Computed values

BaSr₅SSe₃Te₂ (Cm, monoclinic), uniaxial strain ε = -1.6% along [100]; HSE; unit cell dimension a: 19.57 Å; b-axis lattice constant: 4.549 Å; c-axis length: 9.119 Å; mass density: 4.610 g cm⁻³; average distance from each atom to its closest neighbor: 3.141 Å; shortest Ba–neighbor distance in the first coordination shell: 3.203 Å
AgCd₂GaS₄ (I-42m, tetragonal); r²SCAN; unit cell dimension a: 5.828 Å; c-axis length: 11.04 Å; mass density: 4.701 g cm⁻³; average distance from each atom to its closest neighbor: 2.385 Å [lab value: AgCd2GaS4 (orthorhombic): density = 4.7557 g/cm³ (X-ray density from lattice parameters)]
Zn₃CoN (P4/mmm, tetragonal), uniaxial strain ε = -1% along [001]; r²SCAN; unit cell dimension a: 4.158 Å; c-axis length: 3.591 Å; mass density: 7.196 g cm⁻³; average distance from each atom to its closest neighbor: 2.099 Å; shortest Co–neighbor distance in the first coordination shell: 1.796 Å; largest Co–ligand distance in the first coordination shell: 1.796 Å
Sn₆SiO₈ (F-43m, cubic); r²SCAN; unit cell dimension a: 10.36 Å; mass density: 5.190 g cm⁻³; average distance from each atom to its closest neighbor: 1.938 Å
MgScPtCu (F-43m); r²SCAN; unit cell dimension a: 6.394 Å; mass density: 8.330 g cm⁻³; average distance from each atom to its closest neighbor: 2.769 Å
PbCd₂S₃ (Imm2, orthorhombic); r²SCAN; unit cell dimension a: 4.224 Å; b-axis lattice constant: 13.29 Å; c-axis length: 6.069 Å; mass density: 5.148 g cm⁻³; average distance from each atom to its closest neighbor: 2.587 Å; mean separation ⟨d⟩ between sulfur and its 3 closest neighbors: 2.579 Å
Sc₂GaAl₃N₆ (P3m1, trigonal); r²SCAN; unit cell dimension a: 3.000 Å; c-axis length: 14.60 Å; mass density: 4.736 g cm⁻³; average distance from each atom to its closest neighbor: 2.094 Å
zinc-blende MgSe (F-43m); r²SCAN; unit cell dimension a: 5.947 Å; mass density: 3.261 g cm⁻³; average distance from each atom to its closest neighbor: 2.575 Å; mean separation ⟨d⟩ between magnesium and its 4 closest neighbors: 2.575 Å [lab value: MgSe (phase not stated): density = 4.21 g/cm³]
Al₅P₃AsSb (R3m, rhombohedral); r²SCAN; unit cell dimension a: 3.995 Å; c-axis length: 49.12 Å; mass density: 3.115 g cm⁻³; average distance from each atom to its closest neighbor: 2.412 Å
Ag₂CdGeSe₂Te₂ (C2, monoclinic), uniaxial strain ε = +1% along [010]; r²SCAN; unit cell dimension a: 13.71 Å; b-axis lattice constant: 6.194 Å; c-axis length: 6.081 Å; mass density: 5.783 g cm⁻³; average distance from each atom to its closest neighbor: 2.550 Å; shortest Te–neighbor distance in the first coordination shell: 2.618 Å
Ti₂PtAl₃ (Cmmm, orthorhombic); r²SCAN; unit cell dimension a: 3.806 Å; b-axis lattice constant: 12.05 Å; c-axis length: 4.014 Å; mass density: 6.705 g cm⁻³; average distance from each atom to its closest neighbor: 2.742 Å
AgZn₂InSe₄ (I-42m, tetragonal), -4.5% equibiaxial strain in (001); HSE; unit cell dimension a: 5.633 Å; c-axis length: 12.41 Å; mass density: 5.646 g cm⁻³; average distance from each atom to its closest neighbor: 2.491 Å; shortest Ag–neighbor distance in the first coordination shell: 2.607 Å; largest Ag–ligand distance in the first coordination shell: 2.607 Å
CsNaMg₂Sb₂ (P4mm, tetragonal); r²SCAN; unit cell dimension a: 4.744 Å; c-axis length: 9.249 Å; mass density: 3.574 g cm⁻³; average distance from each atom to its closest neighbor: 3.131 Å; mean separation ⟨d⟩ between antimony and its 4 closest neighbors: 2.913 Å
KLiSe (P4/nmm, tetragonal), at a pressure of 4.5 GPa; GGA-PBEsol; unit cell dimension a: 4.278 Å; c-axis length: 6.863 Å; mass density: 3.305 g cm⁻³; average distance from each atom to its closest neighbor: 2.739 Å; shortest Se–neighbor distance in the first coordination shell: 2.527 Å; largest Se–ligand distance in the first coordination shell: 2.527 Å [lab value: KLiSe (P4/nmm) at ambient pressure: a = 4.517, c = 7.241 Å (Guinier X-ray powder diffraction)]
TiTa₂Ru (F-43m, cubic), at a pressure of 9 GPa; r²SCAN; unit cell dimension a: 6.288 Å; mass density: 13.65 g cm⁻³; average distance from each atom to its closest neighbor: 2.723 Å; avg. NN distance at the Ta site (8 neighbors): 2.723 Å
AlRhF₆ (R-3, rhombohedral), uniaxial strain ε = +1.5% along [1-100]; r²SCAN; unit cell dimension a: 4.906 Å; c-axis length: 13.02 Å; mass density: 4.508 g cm⁻³; average distance from each atom to its closest neighbor: 1.829 Å; shortest F–neighbor distance in the first coordination shell: 1.806 Å; largest F–ligand distance in the first coordination shell: 1.983 Å
Pt₃TeSe₅ (R3, rhombohedral); r²SCAN+D3(BJ); unit cell dimension a: 6.556 Å; c-axis length: 15.63 Å; mass density: 9.485 g cm⁻³; average distance from each atom to its closest neighbor: 2.533 Å
MoMnFeAl (P4mm, tetragonal); r²SCAN; unit cell dimension a: 2.933 Å; c-axis length: 5.777 Å; mass density: 7.808 g cm⁻³; average distance from each atom to its closest neighbor: 2.503 Å; shortest Al–neighbor distance in the first coordination shell: 2.525 Å; largest Al–ligand distance in the first coordination shell: 2.933 Å
gamma-MoC (P-6m2), -1% biaxial strain in the (0001) plane; r²SCAN; unit cell dimension a: 2.882 Å; c-axis length: 2.829 Å; mass density: 8.810 g cm⁻³; average distance from each atom to its closest neighbor: 2.184 Å; shortest C–neighbor distance in the first coordination shell: 2.184 Å; largest C–ligand distance in the first coordination shell: 2.184 Å [lab value: unstrained MoC (γ, hexagonal, P-6m2): a = 2.898, c = 2.809 Å (possibly oxygen-stabilised), density = 8.65 g/cm³]
MgPd₅ (Cmmm, orthorhombic), at a pressure of 4.5 GPa; r²SCAN; unit cell dimension a: 3.828 Å; b-axis lattice constant: 11.76 Å; c-axis length: 3.908 Å; mass density: 10.51 g cm⁻³; average distance from each atom to its closest neighbor: 2.733 Å; shortest Pd–neighbor distance in the first coordination shell: 2.730 Å
antiperovskite Sr3SnO (Pm-3m); r²SCAN; unit cell dimension a: 5.146 Å; mass density: 4.844 g cm⁻³; average distance from each atom to its closest neighbor: 2.786 Å [lab value: a = 5.139 Å (cubic antiperovskite, single crystal, literature diffraction value), density = 4.78 g/cm³ (perovskite type)]
MgRhN (P42/mmc); r²SCAN; unit cell dimension a: 3.700 Å; c-axis length: 5.828 Å; mass density: 5.879 g cm⁻³; average distance from each atom to its closest neighbor: 2.018 Å; mean separation ⟨d⟩ between magnesium and its 4 closest neighbors: 2.355 Å
Mg₃Pd₆Ag₂Au (C2/m, monoclinic); r²SCAN; unit cell dimension a: 9.440 Å; b-axis lattice constant: 5.843 Å; c-axis length: 6.920 Å; mass density: 9.833 g cm⁻³; average distance from each atom to its closest neighbor: 2.764 Å; angle β between the conventional lattice vectors a and c: 95.94 °
AlSiCN (P3m1, trigonal), +1.5% equibiaxial strain in (11-20); r²SCAN; unit cell dimension a: 3.120 Å; c-axis length: 5.095 Å; mass density: 3.168 g cm⁻³; average distance from each atom to its closest neighbor: 1.859 Å; shortest Si–neighbor distance in the first coordination shell: 1.826 Å; largest Si–ligand distance in the first coordination shell: 1.891 Å
AgAlO2 (P63/mmc); HSE; unit cell dimension a: 2.889 Å; c-axis length: 12.22 Å; mass density: 6.276 g cm⁻³; average distance from each atom to its closest neighbor: 1.966 Å [lab value: a = 2.896, c = 12.219 Å (2H, single crystal, X-ray diffraction)]
Pb₅SnS₄Se₂ (P-3m1, trigonal), +1.2% equibiaxial strain in (11-20); r²SCAN; unit cell dimension a: 4.283 Å; c-axis length: 21.10 Å; mass density: 7.216 g cm⁻³; average distance from each atom to its closest neighbor: 3.000 Å; shortest Se–neighbor distance in the first coordination shell: 3.072 Å; largest Se–ligand distance in the first coordination shell: 3.099 Å
MgSiN₂ (Cm, monoclinic); r²SCAN; unit cell dimension a: 10.12 Å; b-axis lattice constant: 3.017 Å; c-axis length: 5.624 Å; mass density: 3.142 g cm⁻³; average distance from each atom to its closest neighbor: 1.796 Å; angle β between the conventional lattice vectors a and c: 98.34 ° [lab value: MgSiN2 (Pna21): density = 3140 kg/m³ (ceramic, 300 K)]
Cd₄ZnSTe₄ (R3m, rhombohedral); HSE; unit cell dimension a: 4.483 Å; c-axis length: 55.12 Å; mass density: 5.492 g cm⁻³; average distance from each atom to its closest neighbor: 2.699 Å; shortest Zn–neighbor distance in the first coordination shell: 2.660 Å; largest Zn–ligand distance in the first coordination shell: 2.712 Å
CdHgTe₂ (P-4m2, tetragonal), at a pressure of 8 GPa; HSE; unit cell dimension a: 4.437 Å; c-axis length: 12.46 Å; mass density: 7.692 g cm⁻³; average distance from each atom to its closest neighbor: 2.709 Å; avg. NN distance at the Te site (4 neighbors): 2.711 Å
Ga₂AlNP₂ (I-4m2, tetragonal), -3.6% equibiaxial strain in (001); r²SCAN; unit cell dimension a: 3.517 Å; c-axis length: 15.89 Å; mass density: 4.096 g cm⁻³; average distance from each atom to its closest neighbor: 2.166 Å; shortest N–neighbor distance in the first coordination shell: 2.041 Å; largest N–ligand distance in the first coordination shell: 2.041 Å
Sc₂InAlN₄ (Pm, monoclinic), uniaxial strain ε = +2% along [010]; r²SCAN; unit cell dimension a: 5.158 Å; b-axis lattice constant: 3.500 Å; c-axis length: 5.988 Å; mass density: 4.420 g cm⁻³; average distance from each atom to its closest neighbor: 2.003 Å; shortest N–neighbor distance in the first coordination shell: 1.881 Å
Ba2V2Se2OF2 (I4/mmm); r²SCAN (remark: not the ground state); unit cell dimension a: 4.286 Å; c-axis length: 19.00 Å; mass density: 5.599 g cm⁻³; average distance from each atom to its closest neighbor: 2.497 Å; shortest F–neighbor distance in the first coordination shell: 2.638 Å; largest F–ligand distance in the first coordination shell: 3.030 Å